{"compound": "YInAl2N4", "space_group": "Cm", "method": "PBE", "calculated band-gap energy [eV]": 1.7}
{"compound": "Ge3Si3N8", "space_group": "C2", "system": "+1% uniaxial strain along [100], other dimensions held", "method": "HSE06@PBE", "calculated band-gap energy [eV]": 4.1}
{"compound": "Cd3SiO", "space_group": "Pm-3m", "method": "r2SCAN", "calculated band-gap energy [eV]": 0.0}
{"compound": "Li", "space_group": "Im-3m", "method": "BLYP", "calculated band-gap energy [eV]": 0.0, "expt.": "band gap 0 eV (bcc, a metal, no gap)"}
{"compound": "rock-salt PbTe", "space_group": "Fm-3m", "system": "-1.2% strain applied along the [001] axis", "method": "PBE0", "calculated band-gap energy [eV]": 1.7, "expt.": "unstrained PbTe (Fm-3m): band gap 0.3 eV (approximate)"}
{"compound": "Hg3Zn5S8", "space_group": "Pm", "system": "+3% axial strain along [010] at fixed cross-section", "method": "PBE", "calculated band-gap energy [eV]": 1.1}
{"compound": "Cs2ZrF4I2", "space_group": "P4/mmm", "method": "PBE", "calculated band-gap energy [eV]": 0.0}
{"compound": "TaSbO5", "space_group": "Cmmm", "system": "at 5 GPa", "method": "HSE06@PBE", "calculated band-gap energy [eV]": 2.3}
{"compound": "In2AlP2As", "space_group": "I-4m2", "method": "r2SCAN", "calculated band-gap energy [eV]": 1.4}
{"compound": "CsPbCl2Br", "space_group": "P4/mmm", "system": "(100) in-plane biaxial strain of -1.2%", "method": "PBE", "calculated band-gap energy [eV]": 1.8, "expt.": "unstrained CsPbCl2Br (alloy, Pnma): band gap 2.88 eV"}
{"compound": "TaNb2C3", "space_group": "C2/m", "system": "at the lattice parameters of TaNb2N3", "method": "PBEsol", "calculated band-gap energy [eV]": 0.0}
{"compound": "ScAlN2", "space_group": "R-3m", "method": "GW (G₀W₀@PBE)", "calculated band-gap energy [eV]": 2.0}
{"compound": "SbBa3", "space_group": "Fm-3m", "method": "PBE+D3(BJ)", "calculated band-gap energy [eV]": 0.0}
{"compound": "SnSi5Ge6", "space_group": "Pm", "system": "applied [010]–[100] shear of +1.8%", "method": "HSE06", "calculated band-gap energy [eV]": 0.8}
{"compound": "CuO2", "space_group": "Fd-3m", "method": "PBE+U", "calculated band-gap energy [eV]": 0.0}
{"compound": "TaW7", "space_group": "C2/m", "system": "(001) in-plane biaxial strain of -2.25%", "method": "BLYP", "calculated band-gap energy [eV]": 0.0}
{"compound": "rutile TiO2", "system": "(001) in-plane biaxial strain of -1%", "method": "GFN1-xTB (tight binding)", "calculated band-gap energy [eV]": 1.5, "expt.": "unstrained TiO2 (rutile, P42/mnm): band gap 3.05 eV (298 K)"}
{"compound": "phenacite-type Ge3N4", "system": "initially P63/m", "method": "GLLB-SC", "calculated band-gap energy [eV]": 3.6}
{"compound": "SnGeSi2O8", "space_group": "Immm", "system": "-2% strain applied along the [100] axis", "method": "PBE", "calculated band-gap energy [eV]": 2.5}
{"compound": "SnF4", "space_group": "I4/mmm", "system": "+1.6% biaxial strain in the (001) plane, other dimensions held", "method": "HSE06@PBE", "calculated band-gap energy [eV]": 5.5}
{"compound": "KNaPbN2", "space_group": "P-4m2", "system": "+0.75% uniaxial strain along [110]", "method": "WC", "calculated band-gap energy [eV]": 0.0}
{"compound": "LiZn3", "space_group": "P63/mmc", "method": "r2SCAN", "calculated band-gap energy [eV]": 0.0}
{"compound": "BaSr2Sn3O9", "space_group": "P4/mmm", "system": "+2.4% axial strain along [110] at fixed cross-section", "method": "r2SCAN", "calculated band-gap energy [eV]": 1.6}
{"compound": "BiScSeTe2", "space_group": "R3m", "method": "HSE06", "calculated band-gap energy [eV]": 0.8}
{"compound": "Ba3RhNbO7", "space_group": "I4mm", "method": "WC", "calculated band-gap energy [eV]": 0.0}
{"compound": "ZnCd5Te6", "space_group": "P31m", "system": "(0001) in-plane biaxial strain of +1%", "method": "HSEsol", "calculated band-gap energy [eV]": 1.4}
{"compound": "SnReS3Se", "space_group": "P3m1", "method": "LAK", "calculated band-gap energy [eV]": 0.0}
{"compound": "MgSiO3", "space_group": "C2/m", "method": "r²SCAN+D3(BJ)-ATM", "calculated band-gap energy [eV]": 5.5, "expt.": "MgSiO3 (enstatite, Pbca): band gap 8.8 eV (300 K, normal-incidence specular reflectance)"}
{"compound": "WO3", "space_group": "P4/nmm", "method": "PBEsol", "calculated band-gap energy [eV]": 0.5, "expt.": "WO3 (P21/c): band gap 2.8 eV (n-type)"}
{"compound": "AgPtCu6", "space_group": "P-6m2", "method": "PBEsol", "calculated band-gap energy [eV]": 0.0}
{"compound": "SiC3O8", "space_group": "P3m1", "method": "revPBE", "calculated band-gap energy [eV]": 2.1}
{"compound": "CuScF4", "space_group": "R-3m", "method": "r2SCAN", "calculated band-gap energy [eV]": 1.1}